First-principles data

## P4S5 (space group P21/m, no. 11), +1.8% shear strain between [100] and [010]
rev-vdW-DF2 results
calculated band gap: 2.05 eV

## Ge3Sn3N8 (space group R-3m)
HSE06@PBE results
calculated band gap: 1.60 eV

## anti-NiAs-type NbN, started as NiAs type
PBEsol results
formation energy: -1.22 eV per atom
experiment: NbN (phase not stated): formation enthalpy -59 kcal/mol, or -1.28 eV/atom (298 K)

## SnSiO4 (space group P-421m, no. 113)
PET-MAD-S 1.6+D3(BJ) (machine-learned potential) results
shear modulus (Hill average): 139.7 GPa
Young's modulus (Hill average): 352.0 GPa
elastic constant C11: 318.7 GPa
elastic constant C12: 182.7 GPa
elastic constant C13: 166.6 GPa
elastic constant C33: 592.7 GPa

## Pt2CuAl2 (space group P3m1, no. 156)
MACE-MPA-0 (machine-learned potential) results
elastic constant C44: 33.91 GPa
Poisson's ratio (Hill average): 0.367
longitudinal speed of sound in a polycrystal: 4.390 km/s
transverse speed of sound in a polycrystal: 2.013 km/s
elastic Debye temperature: 267.7 K

## InAlNSb (space group R3m, no. 160), -0.75% uniaxial strain along [1-100]
PBE results
mean transverse strain: 0.314 %

## VOCl, ultrathin sheet, -2.4% biaxial strain in its plane
PBEsol results
mean distance to the nearest neighbour: 2.065 Å
height between the outermost atoms: 5.190 Å
shortest distance from Cl to its first shell of neighbours: 2.329 Å
longest distance from Cl to its first shell of neighbours: 2.329 Å

## tetragonal BaTiO3, +0.8% uniaxial strain along [001]
PBE results
energy relative to the unstrained cell: 0.062 meV/atom
uniaxial stress, positive in tension: 0.383 GPa

## Ba2TiSnO6 (space group Fm-3m, no. 225), +0.75% biaxial strain in the (110) plane
PBE results
lowest optical phonon at the zone centre (negative if imaginary): 110.5 cm⁻¹
mean electronic relative permittivity: 5.363
long-wavelength refractive index (mean over directions): 2.316

## CuGaS2 (space group P63/mmc, no. 194)
LDA results
lowest optical phonon at the zone centre (negative if imaginary): 10.71 cm⁻¹

## L10 NiCo (space group P4/mmm, no. 123)
WC results
density of states within about 0.2 eV of the Fermi level: 1.080 states/eV per atom
mean Fermi velocity: 3.423 10⁵ m/s
spin polarisation near the Fermi level: -73.76 %
largest spin moment on one atom: 1.770 μB
experiment: NiCo (alloy, Fm-3m): ordered moment 1.8 μB (for Co, neutron diffuse scattering)

## CrCl3, ultrathin sheet
LDA results
largest spin moment on one atom: 3.062 μB